monoclinic Ta3VO10 (space group Pm), +2% axial strain in the [100] direction by DFT (PBEsol) -> calculated minimum direct band gap 1.626 eV
rhombohedral ordered LiTa0.5Nb0.5O3 (space group R3), +3% axial strain in the [1-100] direction by HSE06@PBE -> calculated minimum direct band gap 5.371 eV
orthorhombic Ba2ZnAsBi (space group Ima2), +2.4% axial strain in the [100] direction by DFT (PBE) -> calculated minimum direct band gap 0.382 eV
monoclinic ordered Si0.5Ge2.5N4 (space group Pm), (010)-plane biaxial strain: -3%, cell clamped out of plane by PBE+D3(BJ) -> calculated minimum direct band gap 3.184 eV
GaP, sheet by LAK -> calculated minimum direct band gap 2.787 eV
beta-tin selenide (space group Cmcm), (010) biaxial strain, ε = +1% by mBJ -> calculated minimum direct band gap 0.732 eV; vs expt.: unstrained SnSe (orthorhombic (GeS-type, Pnma)): smallest direct gap 1.07 eV (single crystal, 20 K, photoreflectance)
ZrSn3S8, atomically thin sheet, +2.4% in-plane biaxial strain by rSCAN -> calculated minimum direct band gap 1.391 eV
trigonal ordered BiTe0.5Se0.5 (space group P3m1), (0001) biaxial strain, ε = +2.25% by HSE06 hybrid DFT (remark: doubtful: the gap is so narrow that the bands may be crossed or inverted) -> calculated minimum direct band gap 0.144 eV
monoclinic ordered InP0.875As0.125 (space group Cm) by HSE06 hybrid DFT -> calculated minimum direct band gap 1.260 eV
trigonal ordered Mg0.5Cd0.25Zn0.25O (space group P3m1), (11-20) biaxial strain, ε = +1.2% by HSE06@PBE -> calculated minimum direct band gap 2.080 eV
fluorite-type lead fluoride by HSE06 hybrid DFT -> calculated minimum direct band gap 5.742 eV; vs expt.: band gap 5.0 eV (CaF2 type, approximate)
orthorhombic TiSi2O6 (space group C222) by r2SCAN meta-GGA -> calculated minimum direct band gap 4.679 eV
wolframite-type scandium tantalate (space group P2/c) by HSE06 hybrid DFT -> calculated minimum direct band gap 5.761 eV
InAl2Sb3 (space group P3m1) by DFT (PBEsol) -> calculated minimum direct band gap 0.711 eV
proustite (silver thioarsenite) by DFT (PBEsol) -> calculated minimum direct band gap 1.373 eV; vs expt.: smallest direct gap 2.17 eV (optical absorption)
trigonal ordered MgS0.5Se0.5 (space group P3m1) by r2SCAN meta-GGA -> calculated minimum direct band gap 3.541 eV
α-PbO2-type SnO2 (space group Pbcn), at 7.5 GPa by HSE06@PBE -> calculated minimum direct band gap 3.417 eV; vs expt.: SnO2 (Pbcn): band gap 3.74 eV (film, optical transmission)
monoclinic InCu7O4 (space group C2/m) by GW (G₀W₀@PBE) -> calculated minimum direct band gap 0.743 eV
orthorhombic silica (space group Pna2_1), +3.6% strain along [001], no Poisson relaxation by HSE06 hybrid DFT -> calculated minimum direct band gap 7.335 eV; vs expt.: unstrained SiO2 (P42/mnm): optical gap 8.75 eV (single crystal, 290 K, optical absorption threshold)
cubic barium titanate, +5.4% [110]/[001] shear strain by GW (G₀W₀@LDA) -> calculated minimum direct band gap 3.019 eV; vs expt.: unstrained BaTiO3 (Pm-3m): band gap 3.41 eV (thermal gap from high-temperature equilibrium conductivity (above 600 C), conductivity minimum vs PO2)
hafnium oxide, atomically thin sheet by HSE06 hybrid DFT -> calculated minimum direct band gap 6.667 eV
orthorhombic sodium chromate (space group Cmcm) by r2SCAN meta-GGA (remark: doubtful) -> calculated minimum direct band gap 3.118 eV
Pb2SnTiO6 (space group Pmm2) by DFT (PBEsol) -> calculated minimum direct band gap 2.152 eV
tetragonal ordered In0.25Sc0.5Al0.25N (space group P-4m2), -0.75% axial strain in the [100] direction by GLLB-SC -> calculated minimum direct band gap 3.152 eV
GeSe, sheet, -1.6% uniaxial strain in its plane, at right angles to a shortest lattice vector by DFT (PBEsol) -> calculated minimum direct band gap 2.372 eV
SnGe3Si2N8 (space group Pm), +4.5% shear strain between [010] and [001] by HSE06 hybrid DFT -> calculated minimum direct band gap 3.468 eV
tetragonal Ba3ZrTi2O9 (space group P4mm), (001) biaxial strain, ε = +1.5% by DFT (PBEsol) -> calculated minimum direct band gap 1.888 eV
orthorhombic ordered Sn0.5Ge0.5S (space group Pmn2_1), in the unit cell of SnGeSe2 by rev-vdW-DF2 -> calculated minimum direct band gap 1.224 eV
orthorhombic Na5MnO4 (space group Pmn2_1), alternating spin-up and spin-down (001) planes by PW91 -> calculated minimum direct band gap 0.857 eV
tetragonal ordered BaHf0.5Zr0.5O3 (space group P4/mmm), in the unit cell of Pb2HfZrO6 by DFT (PBEsol) -> calculated minimum direct band gap 3.335 eV
tetragonal ordered Hf0.5Ti0.5O2 (space group P-4m2), under 12 GPa by GW (G₀W₀@LDA) -> calculated minimum direct band gap 4.133 eV
trigonal ordered Ga0.75Al0.25As (space group P3m1), +1.5% strain along [0001], no Poisson relaxation by HSEsol -> calculated minimum direct band gap 1.260 eV; vs expt.: Ga0.75Al0.25As (alloy, F-43m): band gap 1.81 eV (film, 300 K, direct, reflectivity)